1. ruthenium metal (R3̄m, No. 166), (0001) surface, 17.1 Å thick: HSE06 (remark: doubtful: it includes the strain energy of another functional's geometry) surface energy γ 2.80 J/m²
2. CeRhIn5 (P4/mmm): PBEsol unit-cell edge length a 4.630 Å, c lattice constant 7.432 Å; vs experimental value: a = 4.656, c = 7.542 Å (single crystal, single-crystal diffraction)
3. ordered Hf₀.₅Ti₀.₅NiSi (R3m, No. 160), neutral missing Ni atom (v_Ni) (next to 3 Hf, 4 Si and 1 Ti), cell size N_atoms = 24: HISS theoretical largest eigenvalue gap in the neighborhood of the Fermi level 0.314 eV, theoretical energy of the lowest unoccupied state relative to the highest occupied state 0.314 eV
4. β′-Mg₉Si₅, Ge substitutional on Si (Ge_Si) (site 2 of 3), 1 in every 10 substituted: PBEsol+D3 electronic density of states near the Fermi level (within about 0.4 eV) 0.129 states/eV per atom
5. Zr₂SnS₆ (P3̄m1, No. 164), Te substitutional on S (Te_S) (site 3 of 3), 1 in every 24 substituted: rVV10 energy of substitution 1.41 eV
6. Pd₂GeO₆, F substitutional on O (F_O) (next to 2 Ge and 1 Pd) in a sheet, 1 in every 30 substituted: HISS theoretical largest eigenvalue gap in the neighborhood of the Fermi level 3.245 eV, theoretical energy of the lowest unoccupied state relative to the highest occupied state 3.245 eV, total spin moment per cell 1 μB, max. atomic spin moment ms 0.611 μB
7. LaAu₂ZnGa₂ (P3̄m1, No. 164): BEEF-vdW (remark: doubtful: it includes the strain energy of another functional's geometry) E_f -0.47 eV/atom
8. MgLaNi₂Ga₂ (P3̄m1, No. 164): LDA electronic density of states near the Fermi level (within about 0.2 eV) 0.630 states/eV per atom
9. Hf₂Ta₃Ge₄ (P2₁/c, No. 14), neutral Ge antisite on the Ta site (Ge_Ta) (14-fold site), cell size N_atoms = 36: r²SCAN-L electronic density of states near the Fermi level (within about 0.4 eV) 0.371 states/eV per atom
10. beta-cadmium oxalate: HSE06 theoretical largest eigenvalue gap in the neighborhood of the Fermi level 5.238 eV, theoretical energy of the lowest unoccupied state relative to the highest occupied state 5.238 eV
11. NbAu₄ (I4/mmm, No. 139), (101) surface, 5.7 Å thick: HSE06 electronic density of states near the Fermi level (within about 0.2 eV) 0.375 states/eV per atom
12. VPt₃S₂Se₆, atomically thin sheet: WC E_vac − E_CBM 4.94 eV
13. Ti₂Ni₅Pd (I4/mmm, No. 139): EAM (force field) Voigt–Reuss–Hill shear modulus 42.03 GPa, Hill-averaged Young's modulus 113.4 GPa, highest phonon frequency at q = 0 for the cell used in the calculation 327.5 cm⁻¹, energy of mixing ΔE_mix (reference states: TiPd₃ and TiNi₃, both in space group Pm3̄m) 33.19 meV per atom, Poisson's ratio (Hill) 0.349, polycrystalline longitudinal elastic wave velocity vl 4.797 km/s
14. Mg₃Sc₄Ru (P4/mmm, No. 123), neutral Ar in an interstitial position (Arᵢ), cell size N_atoms = 32: PBEsol electronic density of states near the Fermi level (within about 0.4 eV) 0.818 states/eV per atom
15. ScZrRuGa (P4mm, No. 99): r²SCAN+SOC E_f -0.69 eV/atom
16. Cd₂Zn₄SSe₅ (Cm, No. 8): HSE06 E_f -0.82 eV/atom
17. Ir₃Rh (C2/m, No. 12), neutral missing Ir atom (v_Ir) (site 2 of 3), cell size N_atoms = 32: HSE06 electronic density of states near the Fermi level (within about 0.4 eV) 0.786 states/eV per atom
18. Hf₃TaMn₄ (P4/mmm, No. 123): PET-OMat-S (machine-learned potential) lowest zone-centre optic mode frequency (negative when imaginary) 50.72 cm⁻¹
19. Pd₂SnSe₃ (P3̄, No. 147), neutral He in an interstitial position (Heᵢ), supercell size: 36 atoms, reference: pure elements: r²SCAN+D3(BJ)-ATM E_form 0.88 eV
20. TaNi₂ (Fmmm, No. 69): PBEsol+DMFT theoretical energy gap 0.00 eV
21. Mn₂PtGe (P4/mmm, No. 123), Si substitutional on Ge (Si_Ge), 1 in every 8 substituted: PET-OMat-S (machine-learned potential) energy of substitution -0.48 eV
22. Nb₈Ir (Fmmm, No. 69), (001) surface, 13.7 Å thick: r²SCAN+SOC E_vac − EF 4.58 eV
23. Ca2MnSe3 (Cmcm): PBEsol+DMFT maximum PM-phase persistent d-shell moment 4.725 μB, instantaneous d-shell moment (maximum over sites) 4.755 μB
24. Zr₂TiS₄Se₂ (Cm, No. 8): PET-OMat-S+D3(BJ) (machine-learned potential) bulk elastic modulus 40 GPa
25. CrZn₄, slab model of the (110) surface, ~13 Å thick ({210} of the parent cubic lattice), outermost Zn replaced by Cd: r2SCAN electronic density of states near the Fermi level (within about 0.2 eV) 0.340 states/eV per atom, spin polarisation near the Fermi level 2.06 %
26. Ba₂Pd₄SbBi₃ (C222, No. 21), Pt substitutional on Pd (Pt_Pd) (site 2 of 3), 1 in every 12 substituted: PBEsol unit-cell edge length a 6.843 Å, lattice constant b 6.857 Å, c lattice constant 10.75 Å, mean dopant-site bond length (CN = 4) 2.761 Å, change in average atomic volume 0.104 %
27. TaIrCoAl (P4mm, No. 99), Hf substitutional on Ta (Hf_Ta), 1 in every 8 substituted: r2SCAN energy of substitution -0.21 eV
28. SrMgAlSn₂ (I4̄m2, No. 119), Ga substitutional on Sn (Ga_Sn), 1 in every 10 substituted: HSE06 electronic density of states near the Fermi level (within about 0.4 eV) 0.344 states/eV per atom
29. YRhBi₂ (C2/m, No. 12), Ag substitutional on Rh (Ag_Rh), 1 in every 8 substituted: r2SCAN (remark: doubtful: the cells may differ in a second way, such as a distortion that only some of them made, so their differences needn't come from the stated change) unit-cell edge length a 6.507 Å, lattice constant b 6.712 Å, c lattice constant 9.773 Å, mean dopant-site bond length (CN = 12) 3.130 Å, change in average atomic volume 2.134 %
30. Zn2SnAs3 (Cc): PET-MAD-S 1.6 (machine-learned potential) E_f -0.18 eV/atom
31. SrYAgSTe₂ (Cmcm, No. 63), (010) surface, 14.3 Å thick: HSE06 surface energy γ 0.52 J/m²
32. cubic indium(III) phosphide (F4̄3m, No. 216), neutral missing In atom (v_In), cell size N_atoms = 32: r2SCAN (remark: doubtful: the moment doesn't fit the electron count, so bands are partly filled on this k-mesh) total spin moment per cell 1.889 μB, max. atomic spin moment ms 0.236 μB